DFT results

| Compound | Space group | Theory | Result | observed |
|---|---|---|---|---|
| tetragonal NaSnTeI | P4/mmm, no. 123 | r²SCANh | r2SCANh band gap 0.73 eV | - |
| rhombohedral Mn<sub>2</sub>VSe<sub>3</sub> | R3m, no. 160 | r²SCANh | r2SCANh band gap 1.77 eV; difference between the direct and fundamental band gaps (r2SCANh) 0.50 eV | - |
| orthorhombic TiOCl | Pmmn, no. 59 | r²SCANh | r2SCANh band gap 1.64 eV; difference between the direct and fundamental band gaps (r2SCANh) 0.06 eV | band gap = 2.0 eV (orthorhombic FeOCl type, optical spectroscopy) |
| Cs2MnCl5 | P4/mmm | r²SCANh | r2SCANh band gap 2.00 eV; difference between the direct and fundamental band gaps (r2SCANh) 0.02 eV | - |
| rhombohedral Cr<sub>2</sub>S<sub>3</sub> | - | r²SCANh | r2SCANh band gap 1.35 eV; difference between the direct and fundamental band gaps (r2SCANh) 0.05 eV | band gap = 0.98 eV (powder, UV-Vis absorption) |
| monoclinic K<sub>2</sub>NaNi<sub>3</sub>O<sub>6</sub> | C2/m, no. 12 | r²SCANh | r2SCANh band gap 1.71 eV; difference between the direct and fundamental band gaps (r2SCANh) 0.23 eV | - |
| tetragonal La<sub>2</sub>V<sub>2</sub>O<sub>3</sub>Se<sub>2</sub> | I4/mmm, no. 139 | r²SCANh | r2SCANh band gap 1.37 eV; difference between the direct and fundamental band gaps (r2SCANh) 0.80 eV | - |
| cubic Na<sub>2</sub>FeO<sub>4</sub> | Fd-3m, no. 227 | r²SCANh | r2SCANh band gap 2.42 eV; difference between the direct and fundamental band gaps (r2SCANh) 0.00 eV | - |
| rhombohedral CrCl3 | R-3 | r²SCANh | r2SCANh band gap 3.54 eV; difference between the direct and fundamental band gaps (r2SCANh) 0.06 eV | optical gap = 1.76 eV (single crystal, low-temperature absorbance) |
| monoclinic K<sub>2</sub>MnO<sub>4</sub> | C2/m, no. 12 | r²SCANh | r2SCANh band gap 1.33 eV; difference between the direct and fundamental band gaps (r2SCANh) 0.02 eV | - |
| orthorhombic WCl<sub>4</sub> | Fdd2, no. 43 | r²SCANh | r2SCANh band gap 1.08 eV | - |
| Li9Fe5O14 | P1 | r²SCANh | r2SCANh band gap 1.15 eV | - |
| Ba4MnO5 | Pmmn | r²SCANh | r2SCANh band gap 1.25 eV; difference between the direct and fundamental band gaps (r2SCANh) 0.00 eV | - |
| MnH2F4 | Fdd2, #43 | r²SCANh | r2SCANh band gap 5.29 eV; difference between the direct and fundamental band gaps (r2SCANh) 0.00 eV | - |
| β-LiFePO<sub>4</sub> | - | r²SCANh | r2SCANh band gap 2.97 eV; difference between the direct and fundamental band gaps (r2SCANh) 0.07 eV | - |
| CrVO3 | R3c | r²SCANh | r2SCANh band gap 2.27 eV; difference between the direct and fundamental band gaps (r2SCANh) 0.02 eV | - |
| monoclinic FeNbBr<sub>6</sub> | C2, no. 5 | r²SCANh | r2SCANh band gap 1.34 eV; difference between the direct and fundamental band gaps (r2SCANh) 0.08 eV | - |
| Li2Fe(SO4)2 | P-3 | r²SCANh | r2SCANh band gap 2.88 eV; difference between the direct and fundamental band gaps (r2SCANh) 0.01 eV | - |
| orthorhombic Rb<sub>3</sub>FeO<sub>4</sub> | Fmm2, no. 42 | r²SCANh | r2SCANh band gap 2.00 eV; difference between the direct and fundamental band gaps (r2SCANh) 0.00 eV | - |
| orthorhombic Ba<sub>2</sub>CrO<sub>4</sub> | Pnma, no. 62 | r²SCANh | r2SCANh band gap 2.82 eV; difference between the direct and fundamental band gaps (r2SCANh) 0.00 eV | - |
| K2CuMnF6 | I4/mmm | r²SCANh | r2SCANh band gap 1.43 eV; difference between the direct and fundamental band gaps (r2SCANh) 0.24 eV | - |
| orthorhombic VOBr<sub>2</sub> | Imm2, no. 44 | r²SCANh | r2SCANh band gap 2.24 eV; difference between the direct and fundamental band gaps (r2SCANh) 0.01 eV | - |
| trigonal Mn<sub>4</sub>Ta<sub>2</sub>O<sub>9</sub> | P-3c1, no. 165 | r²SCANh | r2SCANh band gap 3.69 eV; difference between the direct and fundamental band gaps (r2SCANh) 0.00 eV | band gap = 3.5 eV (powder, UV-vis diffuse reflectance) |
| LaCoO3 | Cm | r²SCANh | r2SCANh band gap 2.28 eV; difference between the direct and fundamental band gaps (r2SCANh) 0.11 eV | LaCoO3 (rhombohedral distorted perovskite, R-3c): band gap = 0.6 eV |
| orthorhombic RaMnO<sub>2</sub> | Cmcm, no. 63 | r²SCANh | r2SCANh band gap 0.92 eV; difference between the direct and fundamental band gaps (r2SCANh) 0.00 eV | - |
| triclinic Li<sub>5</sub>Mn<sub>4</sub>O<sub>10</sub> | P1, no. 1 | r²SCANh | r2SCANh band gap 2.47 eV; difference between the direct and fundamental band gaps (r2SCANh) 0.03 eV | - |
| rhombohedral Hf<sub>3</sub>N<sub>3</sub>SeCl | R3m, no. 160 | r²SCANh | r2SCANh band gap 1.77 eV | - |
| monoclinic Lu<sub>2</sub>TiO<sub>5</sub> | C2/m, no. 12 | r²SCANh | r2SCANh band gap 4.16 eV | - |
| rhombohedral Ca<sub>2</sub>FeTaO<sub>6</sub> | R3, no. 146 | r²SCANh | r2SCANh band gap 3.38 eV; difference between the direct and fundamental band gaps (r2SCANh) 0.04 eV | - |
| orthorhombic FeOCl | Pmmn, no. 59 | r²SCANh | r2SCANh band gap 2.52 eV; difference between the direct and fundamental band gaps (r2SCANh) 0.01 eV | band gap = 1.9 eV |
| Bi2O2S | Pnma | r²SCANh | r2SCANh band gap 1.69 eV | - |
| monoclinic MnFeSiN<sub>3</sub> | Cc, no. 9 | r²SCANh | r2SCANh band gap 1.88 eV; difference between the direct and fundamental band gaps (r2SCANh) 0.01 eV | - |